First-principles data

V2WIn (space group P4/mmm) was studied in PET-OMat-S (machine-learned potential), where its shear modulus (Hill average) equals 73.44 GPa, its Young's modulus (Hill average) equals 190.3 GPa, its elastic constant C11 equals 239.4 GPa, its elastic constant C12 equals 106.6 GPa, its elastic constant C13 equals 127.2 GPa and its elastic constant C33 equals 199.5 GPa.
Within PET-MAD-S 1.6 (machine-learned potential), Cd4SSe2Te (space group P4mm) is found to have a shear modulus (Hill average) of 23.45 GPa, a Young's modulus (Hill average) of 61.45 GPa, an elastic constant C11 of 99.16 GPa, an elastic constant C12 of 41.72 GPa, an elastic constant C13 of 41.28 GPa and an elastic constant C33 of 57.58 GPa.
InHg2CuSe4 (space group #82) was studied in GGA-PBEsol, where its shear modulus (Hill average) equals 18.16 GPa, its Young's modulus (Hill average) equals 49.24 GPa, its elastic constant C11 equals 70.95 GPa, its elastic constant C12 equals 50.38 GPa, its elastic constant C13 equals 49.97 GPa and its elastic constant C33 equals 70.02 GPa.
ordered MgBeS0.5Se1.5 (space group #156) was studied in PET-OMAD-S (machine-learned potential), where its shear modulus (Hill average) equals 21.25 GPa, its Young's modulus (Hill average) equals 57.03 GPa, its elastic constant C11 equals 94.05 GPa, its elastic constant C12 equals 40.93 GPa, its elastic constant C13 equals 35.65 GPa and its elastic constant C33 equals 134.4 GPa.
Within PET-OMat-S (machine-learned potential), Zn3STe2 (space group #156) is found to have a shear modulus (Hill average) of 23.80 GPa, a Young's modulus (Hill average) of 61.28 GPa, an elastic constant C11 of 84.62 GPa, an elastic constant C12 of 32.92 GPa, an elastic constant C13 of 25.28 GPa and an elastic constant C33 of 96.61 GPa.
ordered BeCd0.5Hg0.5S2 (space group #82) was studied in MACE-MPA-0+D3(BJ) (machine-learned potential), where its shear modulus (Hill average) equals 31.97 GPa, its Young's modulus (Hill average) equals 84.50 GPa, its elastic constant C11 equals 111.2 GPa, its elastic constant C12 equals 66.94 GPa, its elastic constant C13 equals 66.79 GPa and its elastic constant C33 equals 91.86 GPa.
Within MACE-MPA-0 (machine-learned potential), GaCa5 (space group #123) is found to have a shear modulus (Hill average) of 13.27 GPa, a Young's modulus (Hill average) of 32.64 GPa, an elastic constant C11 of 44.05 GPa, an elastic constant C12 of 3.06 GPa, an elastic constant C13 of 14.79 GPa and an elastic constant C33 of 27.93 GPa.
Within SevenNet-0 (machine-learned potential), CdZr2C (space group #194) is found to have a shear modulus (Hill average) of 37.80 GPa, a Young's modulus (Hill average) of 102.2 GPa, an elastic constant C11 of 169.2 GPa, an elastic constant C12 of 81.28 GPa, an elastic constant C13 of 91.16 GPa and an elastic constant C33 of 165.5 GPa.
Zr3Cd2O8 (space group #12) was studied in SevenNet-0 (machine-learned potential), where its shear modulus (Hill average) equals 27.87 GPa, its Young's modulus (Hill average) equals 76.56 GPa, its Poisson's ratio (Hill average) equals 0.373, its longitudinal speed of sound in a polycrystal equals 5.052 km/s, its transverse speed of sound in a polycrystal equals 2.271 km/s and its elastic Debye temperature equals 310.6 K.
Within r2SCAN meta-GGA, magnesium telluride (space group #216) is found to have a shear modulus (Hill average) of 13.77 GPa, a Young's modulus (Hill average) of 36.86 GPa, an elastic constant C11 of 48.92 GPa, an elastic constant C12 of 32.40 GPa, an elastic constant C44 of 19.40 GPa and a Poisson's ratio (Hill average) of 0.338.
SnPb5Te6 (space group P-31m) was studied in GGA-PBEsol, where its shear modulus (Hill average) equals 20.29 GPa, its Young's modulus (Hill average) equals 52.55 GPa, its highest zone-centre vibration of the computed cell equals 108.3 cm⁻¹, its energy of mixing from PbTe and SnTe in the P63/mmc structure equals 2.182 meV/atom, its Poisson's ratio (Hill average) equals 0.295 and its longitudinal speed of sound in a polycrystal equals 2.967 km/s.
ordered AuTlI1.5Br2.5 (space group #1) was studied in rVV10, where its shear modulus (Hill average) equals 5.05 GPa, its Young's modulus (Hill average) equals 13.77 GPa, its highest zone-centre vibration of the computed cell equals 216.3 cm⁻¹, its energy of mixing from AuTlBr4 and AuTlI4 in the C2/m structure equals -1.628 meV/atom and its Poisson's ratio (Hill average) equals 0.364.
Within PET-OMAD-S (machine-learned potential), ordered In2SnSe0.5S0.5 (space group #82) is found to have a shear modulus (Hill average) of 13.62 GPa, a Young's modulus (Hill average) of 36.68 GPa, a highest zone-centre vibration of the computed cell of 218.1 cm⁻¹, an energy of mixing from In2SnSe and In2SnS in the I-42d structure of 0.262 meV/atom, a Poisson's ratio (Hill average) of 0.347 and a longitudinal speed of sound in a polycrystal of 3.300 km/s.
Within SevenNet-l3i5 (machine-learned potential), Mg2Hg2Se3Te (space group P3m1) is found to have a shear modulus (Hill average) of 13.19 GPa, a Young's modulus (Hill average) of 35.57 GPa, an elastic constant C11 of 58.05 GPa, an elastic constant C12 of 33.41 GPa, an elastic constant C13 of 26.41 GPa and an elastic constant C33 of 64.02 GPa.
Measurements on Ta5TiC6 (alloy, Fm-3m) find a Young's modulus of 544 GPa. Ta5TiC6 (space group #164) was studied in PET-OMat-S (machine-learned potential), where its shear modulus (Hill average) equals 179.9 GPa, its Young's modulus (Hill average) equals 450.6 GPa, its elastic constant C11 equals 535.1 GPa, its elastic constant C12 equals 175.8 GPa, its elastic constant C13 equals 204.4 GPa and its elastic constant C33 equals 495.3 GPa.
In2CdSe2Te2 (space group #5) was studied in PET-MAD-S 1.6 (machine-learned potential), where its shear modulus (Hill average) equals 14.14 GPa, its Young's modulus (Hill average) equals 36.12 GPa, its highest zone-centre vibration of the computed cell equals 196.4 cm⁻¹, its Poisson's ratio (Hill average) equals 0.277, its longitudinal speed of sound in a polycrystal equals 2.898 km/s and its transverse speed of sound in a polycrystal equals 1.609 km/s.
Within GGA-PBEsol, InBiSe2 (space group #166) is found to have a shear modulus (Hill average) of 22.75 GPa, a Young's modulus (Hill average) of 57.92 GPa, an elastic constant C11 of 78.01 GPa, an elastic constant C12 of 23.94 GPa, an elastic constant C13 of 33.45 GPa and an elastic constant C33 of 50.01 GPa.
IrCdRbBr6 (space group #149) was studied in HISS, where its shear modulus (Hill average) equals 6.84 GPa, its Young's modulus (Hill average) equals 17.93 GPa, its elastic constant C11 equals 35.98 GPa, its elastic constant C12 equals 17.21 GPa, its elastic constant C13 equals 9.21 GPa and its elastic constant C33 equals 15.58 GPa.
Rh4PtAl5 (space group P4/mmm) was studied in PET-MAD-S 1.6 (machine-learned potential), where its shear modulus (Hill average) equals 80.20 GPa, its Young's modulus (Hill average) equals 208.4 GPa, its elastic constant C11 equals 240.5 GPa, its elastic constant C12 equals 136.2 GPa, its elastic constant C13 equals 141.3 GPa and its elastic constant C33 equals 236.7 GPa.
Ti3V3C5N (space group P4/mmm) was studied in MACE-MPA-0 (machine-learned potential), where its shear modulus (Hill average) equals 189.3 GPa, its Young's modulus (Hill average) equals 468.8 GPa, its elastic constant C11 equals 545.7 GPa, its elastic constant C12 equals 230.2 GPa, its elastic constant C13 equals 124.1 GPa and its elastic constant C33 equals 640.3 GPa.
Within Stillinger-Weber (force field), Zn4Te3Se (space group P-43m) is found to have a shear modulus (Hill average) of 25.75 GPa, a Young's modulus (Hill average) of 68.14 GPa, a highest zone-centre vibration of the computed cell of 301.6 cm⁻¹, an energy of mixing from ZnTe and ZnSe in the F-43m structure of 10.24 meV/atom, a Poisson's ratio (Hill average) of 0.323 and a longitudinal speed of sound in a polycrystal of 4.203 km/s.
Within GGA-PBEsol, antiperovskite SnBa3O (space group #221) is found to have a shear modulus (Hill average) of 27.64 GPa, a Young's modulus (Hill average) of 67.89 GPa, an elastic constant C11 of 77.31 GPa, an elastic constant C12 of 23.80 GPa, an elastic constant C44 of 28.24 GPa and a Poisson's ratio (Hill average) of 0.228.
Within MACE-MPA-0 (machine-learned potential), FeInB2O6 (space group #148) (remark: not the ground state) is found to have a shear modulus (Hill average) of 74.73 GPa, a Young's modulus (Hill average) of 192.6 GPa, an elastic constant C11 of 319.7 GPa, an elastic constant C12 of 125.2 GPa, an elastic constant C13 of 90.24 GPa and an elastic constant C33 of 182.7 GPa.
Within MACE-MPA-0 (machine-learned potential), Co4IrTi (space group #216) is found to have a shear modulus (Hill average) of 89.98 GPa, a Young's modulus (Hill average) of 236.0 GPa, an elastic constant C11 of 325.8 GPa, an elastic constant C12 of 150.5 GPa, an elastic constant C44 of 91.58 GPa and a Poisson's ratio (Hill average) of 0.312.
Within EAM (force field), Co5Mo (space group #189) is found to have a shear modulus (Hill average) of 34.77 GPa, a Young's modulus (Hill average) of 97.67 GPa, an elastic constant C11 of 211.1 GPa, an elastic constant C12 of 182.3 GPa, an elastic constant C13 of 108.7 GPa and an elastic constant C33 of 311.5 GPa.
Ag2ZrY (space group #38) was studied in PET-MAD-S 1.6 (machine-learned potential), where its shear modulus (Hill average) equals 19.92 GPa, its Young's modulus (Hill average) equals 55.22 GPa, its Poisson's ratio (Hill average) equals 0.386, its longitudinal speed of sound in a polycrystal equals 3.803 km/s, its transverse speed of sound in a polycrystal equals 1.637 km/s and its elastic Debye temperature equals 196.2 K.
Within SG4, AgRbSe (space group #129) is found to have a shear modulus (Hill average) of 12.75 GPa, a Young's modulus (Hill average) of 32.60 GPa, an elastic constant C11 of 51.68 GPa, an elastic constant C12 of 8.49 GPa and an elastic constant C13 of 17.36 GPa.
Within PET-OMat-S (machine-learned potential), AlAuMgCa (space group #36) is found to have a shear modulus (Hill average) of 28.36 GPa, a Young's modulus (Hill average) of 72.37 GPa, a Poisson's ratio (Hill average) of 0.276, a longitudinal speed of sound in a polycrystal of 4.123 km/s, a transverse speed of sound in a polycrystal of 2.293 km/s and an elastic Debye temperature of 270.5 K.
Within MACE-MPA-0 (machine-learned potential), ordered Hf0.5Zr0.5TaGe (space group #107) is found to have a shear modulus (Hill average) of 63.37 GPa, a Young's modulus (Hill average) of 167.5 GPa, an elastic constant C11 of 200.6 GPa, an elastic constant C12 of 172.5 GPa, an elastic constant C13 of 98.77 GPa and an elastic constant C33 of 264.5 GPa.
ScCuOTe (space group P4/nmm) was studied in PET-OMAD-S (machine-learned potential), where its shear modulus (Hill average) equals 18.92 GPa, its Young's modulus (Hill average) equals 52.95 GPa, its elastic constant C11 equals 143.8 GPa, its elastic constant C12 equals 69.21 GPa, its elastic constant C13 equals 60.47 GPa and its elastic constant C33 equals 122.9 GPa.
Within SevenNet-0 (machine-learned potential), ZnRhPt2 (space group #25) is found to have a shear modulus (Hill average) of 42.63 GPa, a Young's modulus (Hill average) of 119.3 GPa, a Poisson's ratio (Hill average) of 0.399, a longitudinal speed of sound in a polycrystal of 4.038 km/s, a transverse speed of sound in a polycrystal of 1.656 km/s and an elastic Debye temperature of 226.7 K.
Within PET-MAD-S 1.6 (machine-learned potential), CuPtPS2 (space group #36) is found to have a shear modulus (Hill average) of 38.37 GPa, a Young's modulus (Hill average) of 103.3 GPa, a Poisson's ratio (Hill average) of 0.346, a longitudinal speed of sound in a polycrystal of 4.808 km/s, a transverse speed of sound in a polycrystal of 2.333 km/s and an elastic Debye temperature of 305.6 K.